Simulation summary

MS2 run on L12 Mn3Ir [Pm-3m] finished: E_form = -0.29 eV per atom
PBE0 run on Cd2Re2O7 [Fd-3m] finished: E_form = -1.35 eV per atom
vdW-DF2 run on MoPt2-type Pt₂V [Immm] finished: E_form = -0.49 eV per atom [lab value: formation enthalpy -111.6 kJ/mol (direct synthesis calorimetry at 1473 K)]
rVV10 run on BaGa4Se7 [Pc] finished: E_form = -0.85 eV per atom
DFT-PBEsol run on In₂Li₂GeS₆ [Cc] finished: E_form = -0.77 eV per atom
HSEsol run on rock-salt SnTe [Fm-3m] finished: E_form = -0.28 eV per atom [lab value: formation enthalpy -14.5 kcal/mol (298 K)]
AM05 run on α-WB [I41/amd] finished: E_form = -0.45 eV per atom [lab value: formation enthalpy -71.1 kJ/mol (tetragonal, 298 K)]
RPBE run on honeycomb IrNa₂O₃ finished: E_form = -1.06 eV per atom
DFT-PBEsol run on GdRu2 [P63/mmc] finished: E_form = -0.23 eV per atom [lab value: formation enthalpy -65.1 kJ/mol (powder, direct synthesis calorimetry)]
revTPSS run on A15 PbNb₃ finished: E_form = 0.05 eV per atom [lab value: formation enthalpy -41.6 kJ/mol (high-temperature direct synthesis calorimetry)]
SCAN run on MoCeO₄Cl [Pc] finished: E_form = -2.74 eV per atom
vdW-DF2 run on C14 Laves phase Fe₂Nb finished: E_form = -0.12 eV per atom [lab value: formation enthalpy -40.8 kJ/mol (C14 Laves (MgZn2 type), drop solution calorimetry)]
RPBE run on MgCs₂Ge₃Se₈ [P2₁2₁2₁] (remark: it relaxed far from the starting structure) finished: E_form = -0.72 eV per atom
HSE06, corrected for spin-orbit coupling run on K3Ta2AsS11 [Cc] finished: E_form = -0.93 eV per atom
r²SCANh run on C15 Rh₂Lu [Fd3̄m] finished: E_form = -0.84 eV per atom
r²SCAN-L run on AgTlTe₂ [I4̄m2] finished: E_form = -0.06 eV per atom [lab value: formation enthalpy -71.51 kJ/mol (298 K, EMF)]
vdW-DF-cx run on CsCl-type AuTm finished: E_form = -0.92 eV per atom
rVV10 run on ZnLiP [F4̄3m] finished: E_form = -0.57 eV per atom
r²SCAN-L run on Hf₃Ge₂ [P4/mbm] finished: E_form = -0.66 eV per atom
LAK run on CdTmCsTe₃ [Cmcm] finished: E_form = -1.20 eV per atom
optB86b-vdW run on rhombohedral InSe finished: E_form = -0.48 eV per atom [lab value: formation enthalpy -118 kJ/mol, or -0.611 eV per atom (at 298 K)]
revPBE run on A15 GaV₃ finished: E_form = -0.17 eV per atom
r²SCAN+rVV10 run on InYO₃ [P6₃cm] finished: E_form = -2.91 eV per atom
DFT (LDA) run on red bronze Mo₃KO₉ [C2/m] finished: E_form = -2.29 eV per atom
MS2 run on omeiite (OsAs₂) [Pnnm] finished: E_form = -0.26 eV per atom
DFT-PBEsol run on tetragonal BaO2 [I4/mmm] finished: E_form = -1.99 eV per atom [lab value: formation enthalpy -629.7 kJ/mol (298 K)]
RPA run on AuCu3-type Pt₃Lu, geometry optimized with r2SCAN finished: E_form = -1.04 eV per atom
DFT-PBEsol run on enargite-type Cu₃PS₄ finished: E_form = -0.32 eV per atom
optB88-vdW run on LuAg2 [I4/mmm] finished: E_form = -0.35 eV per atom
DFT (LDA) run on SbAs [R3m] finished: E_form = -0.01 eV per atom
LAK run on rock-salt AgF [Fm3̄m] finished: E_form = -1.45 eV per atom [lab value: formation enthalpy -206 kJ/mol (cubic, 298 K)]
B3LYP run on ZnYCsSe₃ [Cmcm] finished: E_form = -1.67 eV per atom